Computed values

When BaAuSn3 (I4mm) is calculated with PBEsol+SOC, the electron-phonon coupling parameter λ_ep is 0.33, the relative contribution of the three lowest phonon branches to λ is 34 %, the SC transition temperature (Tc) is 0.00 K, the superconducting Tc from anisotropic theory is 0.00 K, the phonon-enhanced Sommerfeld coefficient is 3.8 mJ/(K² mol of formula units) and the total DOS at the Fermi level (both spins) is 0.25 per eV per atom.
When hexagonal LaRhSn (P-62m) is calculated with PBEsol+SOC, the electron-phonon coupling parameter λ_ep is 0.71, the relative contribution of the three lowest phonon branches to λ is 19 %, the SC transition temperature (Tc) is 3.5 K, the superconducting Tc from anisotropic theory is 3.9 K, the superconducting transition temperature from the McMillan formula is 3.7 K and the Allen–Dynes T_c is 3.8 K. As measured, LaRhSn (P-62m) has an electron–phonon coupling constant of 0.47 (single crystal, by McMillan's formula, McMillan formula with mu* = 0.10) and a superconducting temperature of 2 K (ZrNiAl type, polycrystal, resistivity).